{"compound": "Ir2Si", "space_group": "Pnma", "system": "Ni substituting for Si, 1 in 8", "method": "r2SCAN", "lattice parameter a [angstrom]": 5.245, "unit cell dimension b [angstrom]": 4.000, "lattice parameter c [angstrom]": 7.655, "average distance from the dopant site to its 7 nearest neighbors [angstrom]": 2.515, "volume change per atom [%]": -0.470}
{"compound": "Cs2Pb2STe2", "space_group": "C2/m", "system": "(010) surface, thickness t = 13.1 Å", "method": "GAM", "computed min. direct gap [eV]": 0.981}
{"compound": "Hg3SeTe2", "space_group": "Imm2", "system": "(010) surface, thickness t = 6.8 Å", "method": "HSE06", "computed Eg [eV]": 1.42}
{"compound": "Pt2Cu", "space_group": "Cmcm", "system": "(001) surface, 9.7 Å film", "method": "PET-OMat-S (machine-learned potential)", "surface energy per unit area [J/m²]": 1.88}
{"compound": "BaZnAl3", "space_group": "I-4m2", "system": "(100) surface, thickness t = 13.4 Å", "method": "r2SCAN", "vacuum work function [eV]": 3.50}
{"compound": "LaAgSeTe", "space_group": "P21/c", "system": "Co-for-Ag substitution, 25% Co-doped", "method": "PBEsol+DMFT", "maximum long-time d-shell magnetic moment in the paramagnetic phase [Bohr magnetons]": 1.934, "max. d-shell μ_inst [Bohr magnetons]": 2.000}
{"compound": "SrCuSi3", "space_group": "I4mm", "system": "neutral Sr vacancy, vs. pure elements, 25 atoms/cell", "method": "HSE06", "remark": "doubtful: it includes the strain energy of another functional's geometry", "energy of formation [eV]": 3.15}
{"compound": "manganese aluminum", "space_group": "Pm-3m", "system": "Be-for-Mn substitution, 6.25% Be-doped", "method": "r2SCAN", "DOS near EF (about ±0.4 eV) [states/eV per atom]": 0.499, "spin polarization near EF [%]": -40.24, "total spin magnetic moment of the cell [Bohr magnetons]": 47.77, "maximum local spin moment [Bohr magnetons]": 3.303}
{"compound": "Ti13Si3", "space_group": "Pmm2", "method": "r2SCAN+rVV10", "DOS near EF (about ±0.4 eV) [states/eV per atom]": 0.949}
{"compound": "Sc4O5", "space_group": "I4/m", "system": "(001) surface, thickness t = 8.6 Å", "method": "r2SCAN", "mean distance to the closest neighbouring atom [angstrom]": 2.106, "slab thickness between the outermost nuclei [angstrom]": 6.950, "minimum interatomic distance [angstrom]": 2.057}
{"compound": "Rh2CoRu5Ni4", "space_group": "Cm", "method": "SOGGA", "DOS near EF (about ±0.4 eV) [states/eV per atom]": 1.434, "spin polarization near EF [%]": -6.60, "maximum local spin moment [Bohr magnetons]": 1.456}
{"compound": "Ag3Cu2", "space_group": "P4/nmm", "system": "(101) surface, thickness t = 5.6 Å", "method": "PBEsol", "vacuum work function [eV]": 4.57}
{"compound": "Hf3MnIr2", "space_group": "P4/mmm", "method": "PBEsol", "minimum optical phonon frequency ω_min at the Γ point (imaginary modes negative) [cm-1]": 64.28}
{"compound": "Ni8SnAs2", "space_group": "P-1", "system": "(001) surface, thickness t = 6.0 Å", "method": "HSE12s", "computed Eg [eV]": 0.00}
{"compound": "Sc2Se", "space_group": "P-3m1", "system": "Te-for-Se substitution, 1 out of 9", "method": "r2SCAN", "substitution energy [eV]": 1.55}
{"compound": "ordered Ba0.75Ca0.25", "system": "thin (110)-oriented layer, approximately 14 Å thick", "method": "PBEsol", "vacuum work function [eV]": 2.49}
{"compound": "Sc2CoAs", "space_group": "Amm2", "method": "PBEsol+DMFT", "maximum long-time d-shell magnetic moment in the paramagnetic phase [Bohr magnetons]": 0.268, "max. d-shell μ_inst [Bohr magnetons]": 1.443}
{"compound": "Co4Cu3", "space_group": "R-3m", "method": "r2SCAN", "lattice parameter a [angstrom]": 2.487, "lattice parameter c [angstrom]": 43.27, "calculated density [g/cc]": 9.165, "mean distance to the closest neighbouring atom [angstrom]": 2.447, "minimum interatomic distance [angstrom]": 2.418}
{"compound": "NiAgCu3", "space_group": "R3m", "system": "(11-20) surface, thickness t = 6.5 Å", "method": "PBEsol", "surface energy per unit area [J/m²]": 1.64}
{"compound": "lanthanum cobalt manganite", "space_group": "P21/c", "system": "(010) surface, thickness t = 10.8 Å", "method": "HSE06", "surface energy per unit area [J/m²]": 1.23}
{"compound": "Ti3Te", "space_group": "Pm-3m", "system": "(111) surface, thickness t = 7.1 Å", "method": "PBEsol", "surface energy per unit area [J/m²]": 1.41}
{"compound": "U4B3C5", "space_group": "Pmm2", "system": "Sc-for-U substitution (site 1 of 4), 12.5% Sc-doped", "method": "SOGGA11", "DOS near EF (about ±0.4 eV) [states/eV per atom]": 1.002}
{"compound": "TaIrAl", "space_group": "P-62m", "system": "neutral antisite Ta on the Al sublattice, 27-atom supercell", "method": "HSE06", "DOS near EF (about ±0.4 eV) [states/eV per atom]": 0.333}
{"compound": "TaNb2Ge6", "space_group": "C222", "system": "(001) surface, thickness t = 6.7 Å", "method": "HSE06", "vacuum work function [eV]": 4.32}
{"compound": "HfTaV", "space_group": "P3m1", "method": "LDA", "DOS near EF (about ±0.4 eV) [states/eV per atom]": 1.454, "maximum local spin moment [Bohr magnetons]": 0.000}
{"compound": "Sr3Ga8", "space_group": "P-1", "system": "neutral Sr vacancy (14-fold site), 44-atom supercell", "method": "r2SCAN", "mean outward displacement of first-shell atoms from the defect site [angstrom]": -0.024, "maximum host-atom displacement [angstrom]": 0.084}
{"compound": "AuGa", "space_group": "P63/mmc", "method": "PBEsol", "computed Eg [eV]": 0.00, "experiment": "AuGa (Pnma): band gap 0 eV (a metal, no gap)"}
{"compound": "Rh2Co3Ni", "space_group": "P3m1", "system": "(11-20) surface, thickness t = 5.1 Å", "method": "HSE06", "DOS near EF (about ±0.2 eV) [states/eV per atom]": 0.317, "spin polarization near EF [%]": -6.55, "maximum local spin moment [Bohr magnetons]": 2.245}
{"compound": "Pd9Cu2Bi", "space_group": "P4/mmm", "method": "r2SCAN", "DOS near EF (about ±0.4 eV) [states/eV per atom]": 0.784}
{"compound": "CdHgZn2Se4", "space_group": "Pm", "method": "HSE06", "computed maximum gap around the Fermi energy [eV]": 1.213, "computed energy gap between occupied and unoccupied states [eV]": 1.213}
{"compound": "MnCo3", "space_group": "P-6m2", "method": "PBEsol", "remark": "doubtful", "longitudinal wave velocity of the polycrystalline aggregate [km/s]": 6.692, "isotropic aggregate VS [km/s]": 3.809, "elastic Debye temperature θD [K]": 582.1}
{"compound": "Hf3Ge2", "space_group": "P4/mbm", "system": "(101) surface, thickness t = 8.1 Å", "method": "PBEsol", "vacuum work function [eV]": 3.91}